First-principles data

formula; space group; theory; remark; formation energy from the elements [eV atom⁻¹]; experiment
ScGaO3; C2/c; SevenNet-l3i5 (machine-learned potential); -; -2.70; -
Mg3Hg2ZnTe6; Cm; DFT-r2SCAN; -; -0.67; -
Ir7In; Fm-3m; DFT-HSE06; doubtful: it includes the strain energy of another functional's geometry; -0.03; -
CuScTe2; I-42d; DFT-HSE06; -; -0.83; -
Cd2SeTe; P3m1; DFT-PBEsol; -; -0.44; -
NiHf; P31m; DFT-PBEsol; -; -0.44; NiHf (Cmcm): formation enthalpy -96.7 kJ/mol (by direct synthesis calorimetry)
Ru2Ni9As; P4/mmm; DFT-r2SCAN; -; 0.09; -
RbAsBr4; C2; DFT-PBEsol; -; -1.00; -
KBe2BO3Br2; R32; DFT-PBEsol; -; -2.30; -
Nb2MoNi; P4/mmm; SCAN+rVV10; -; -0.10; -
MgAu2Ga; Fm-3m; revTPSS; -; -0.38; -
RbIBr6; R-3m; AM05; -; -0.70; -
IrIn2; Fm-3m; LAK; -; -0.33; -
MnCo2Al; Fm-3m; DFT-r2SCAN; -; -0.38; MnCo2Al (alloy, Pm-3m): formation enthalpy -110.4 kJ/mol (298 K, high-temperature direct synthesis calorimetry)
KNa2Pb2Cl8; P-1; AM05; doubtful: it includes the strain energy of another functional's geometry; -1.42; -
NbMnC; P-62m; DFT (LDA); doubtful: it includes the strain energy of another functional's geometry; -0.35; -
Co2Au2In3Sn; Pmm2; PET-OMat-S (machine-learned potential); -; -0.03; -
Ni2Cu4SnBi7; Pm; mBEEF; doubtful: it includes the strain energy of another functional's geometry; 0.06; -
Co2Pt3Ni3; Pm; rev-vdW-DF2; doubtful: it includes the strain energy of another functional's geometry; -0.06; -
ordered SrS0.25Se0.75; P4/mmm; DFT (LDA); doubtful: it includes the strain energy of another functional's geometry; -2.14; -
VCuAl; P4/nmm; DFT-HSE06; doubtful: it includes the strain energy of another functional's geometry; -0.25; -
Nb2TaAu2; I4/mmm; DFT-r2SCAN; -; -0.18; -
W2TiSi2C5; P3m1; PET-OMat-S (machine-learned potential); -; 0.20; -
Cd2HgS3; Imm2; GAM; -; -0.36; -